Calculated properties

crystal & space group & system & expt. & functional & remark & highest phonon wavenumber at q = 0 (without LO–TO splitting) [1/cm] \\
\hline
HgMg2STe2 & Imm2, No. 44 & - & - & GGA-PBEsol & without LO-TO splitting & 323 \\
AlB2-type scandium diboride & - & biaxially strained by +1.6% in the (0001) plane, cell otherwise fixed & - & HSE12s & without LO-TO splitting & 794 \\
ScGe & Cmcm & +1.6% biaxial strain in the (001) plane, other dimensions held & - & PET-MAD-S 1.6 (machine-learned potential) & without LO-TO splitting & 254 \\
TaZnGaGe (tantalum zinc gallium germanide) & I-4m2, No. 119 & - & - & r²SCAN & without LO-TO splitting & 226 \\
wolframite-type magnesium tungsten oxide & P2/c, No. 13 & (001) plane strained biaxially by +1.6% & unstrained MgWO4 (wolframite, P2/c): highest zone-centre phonon = 916.8 cm⁻¹ (single crystal, Raman scattering) & GGA-PBEsol & without LO-TO splitting & 888 \\
CaMnF6 (calcium manganese fluoride) & R-3, No. 148 & - & - & GGA-PBEsol & without LO-TO splitting & 627 \\
Sr2SnO4 (distrontium stannate) & Cmce, No. 64 & (100) plane strained biaxially by -3% & - & rigid-ion Morse (force field) & doubtful; without LO-TO splitting & 798 \\
BrF4I3Rb4 & Amm2, No. 38 & uniaxial strain ∥ [001]: +1% & - & GGA-PBEsol & without LO-TO splitting & 267 \\
intermetallic MgYPdAg & F-43m, No. 216 & - & - & r²SCAN & without LO-TO splitting & 219 \\
GeSi3 & P2/m, No. 10 & biaxially strained by -1.5% in the (010) plane, cell otherwise fixed & Si0.75Ge0.25 (diamond-type random alloy, Fd-3m): highest zone-centre phonon = 502 cm⁻¹ (film, 300 K, Raman scattering) & Tersoff (force field) & without LO-TO splitting & 553 \\
YCuMnGe2 (yttrium copper manganese germanide) & I-4m2, No. 119 & uniaxial strain ∥ [110]: +0.75% & - & MACE-MPA-0 (machine-learned potential) & without LO-TO splitting & 222 \\
As2CsMg4P & P4/mmm, No. 123 & - & - & r²SCAN & without LO-TO splitting & 324 \\
Fr2AgGaF6 & Fm-3m & -0.75% biaxial strain in the (111) plane & - & GGA-PBEsol & without LO-TO splitting & 485 \\
intermetallic TiW & P4/nmm, No. 129 & - & - & r²SCAN & without LO-TO splitting & 272 \\
OSbSe & I4/mmm, No. 139 & lattice fixed to that of SbSO & - & GGA-PBEsol & without LO-TO splitting & 408 \\
Bi2O2Se (bismuth oxyselenide) & I4/mmm, No. 139 & [001], [110] shear strain component = +1.5% & - & PET-MAD-S 1.6 (machine-learned potential) & without LO-TO splitting & 427 \\